Simulation summary

HfZr₄ (space group I4/m) by r2SCAN+SOC → enthalpy of formation 0.06 eV/atom
SbInO₃ (space group Pnma) by r2SCAN+D4 → average electron effective mass 0.71 m0
SrYSi (space group P4/nmm) by MS-B86bl → electronic DOS in a window of about ±0.2 eV centered on the Fermi energy 1.001 states/eV per atom
Cr₂IrRh (space group P4/mmm) by MS-PBEl → volume 12.6 Å³/atom
coesite (SiO2) (space group C2/c) by HSE06 → calculated minimum direct band gap 7.927 eV [measured: SiO2 (P42/mnm): optical gap 8.75 eV (single crystal, 290 K, optical absorption threshold)]
MoPd4 (space group I4/m), +3% biaxial strain in the (001) plane, other dimensions held by HSE06 → electronic DOS in a window of about ±0.2 eV centered on the Fermi energy 0.643 states/eV per atom, ΔE vs. the undeformed cell 33.56 meV per atom, mean in-plane stress σ_∥ (positive = tensile) 11.16 GPa
CsRbMg3SiAs4 (space group P2), +4.5% shear strain between [010] and [100] by LDA → ΔE vs. the undeformed cell 4.527 meV per atom, tangential stress 1.242 GPa
SrAl₂S₂Se₂ (space group Cccm) by PBEsol → directionally averaged hole effective mass (harmonic mean) 0.744 m0, G_VRH 22.76 GPa, Young's modulus (Voigt–Reuss–Hill average) 56.74 GPa, Voigt-Reuss-Hill Poisson ratio ν_VRH 0.246, longitudinal acoustic velocity (polycrystalline average) 4.380 km s⁻¹
Zr₃Ti₃Zn₂Si (space group P6̄2m) by WC → volume 17.6 Å³/atom
TiNiPd₂ (space group P4/mmm) by r2SCAN → wavenumber of the lowest-lying optical phonon at the Brillouin zone centre (negative if imaginary) 129.6 cm-1
RuAgGaAl (space group F-43m) by r2SCAN+D3(BJ)-ATM → electronic DOS in a window of about ±0.2 eV centered on the Fermi energy 0.451 states/eV per atom, Fermi-surface average of v_F 6.587 10⁵ m/s
fluorite-type lanthanum dihydride (space group Fm3̄m) by PBEsol → volume 14.6 Å³/atom [measured: volume 15.09 Å³/atom (diffraction)]
ZnCd₂ (space group Fm3̄m), on the lattice of ZnSn2 by mBEEF (remark: doubtful) → electronic DOS in a window of about ±0.2 eV centered on the Fermi energy 0.381 states/eV per atom, Fermi-surface average of v_F 12.04 10⁵ m/s
MgZn₃Hg₂S₅Se (space group Cm) by WC → calculated minimum direct band gap 0.514 eV
InGa3PSb2As (space group Pmm2), -3% uniaxial strain along [001], other dimensions held by PBEsol → wavenumber of the lowest-lying optical phonon at the Brillouin zone centre (negative if imaginary) 47.76 cm-1
GaPS₂TeSe (space group P1) by SCAN → directionally averaged hole effective mass (harmonic mean) 0.705 m0
stannite Cu2ZnGeSe4 (space group I-42m), +2% biaxial strain in the (001) plane by r2SCAN → wavenumber of the lowest-lying optical phonon at the Brillouin zone centre (negative if imaginary) 62.95 cm-1
In₂CuGa₃O₆ (space group C2/m), +1.5% biaxial strain in the (001) plane by PBEsol+DMFT → maximum PM-phase persistent d-shell moment 0.013 μB, maximum instantaneous local moment of a d shell 0.307 μB, mass enhancement factor 1.001
NaLiCdI4 (space group P2/m) by DD-RSH-CAM → calculated band-gap energy 4.38 eV
In₄LaY (space group F4̄3m) by HSE03 → electronic DOS in a window of about ±0.2 eV centered on the Fermi energy 0.401 states/eV per atom, G_VRH 30.06 GPa, Young's modulus (Voigt–Reuss–Hill average) 77.41 GPa, C11 109.7 GPa, C12 36.33 GPa, C44 26.30 GPa
TaV2W3 (space group Amm2) by MS-PBEl → enthalpy of formation -0.08 eV/atom
Cs4Sn4Br5Cl7 (space group Pm) by HSE06 → directionally averaged hole effective mass (harmonic mean) 2.145 m0, largest normal-mode wavenumber at the simulation cell's Brillouin-zone center 268.6 cm-1
CdTi₂Mo (space group P4/mmm) by LDA → enthalpy of formation -0.18 eV/atom
SnAu2InSb2 (space group P-4m2) by HSE06 (remark: doubtful: it includes the strain energy of another functional's geometry) → enthalpy of formation -0.03 eV/atom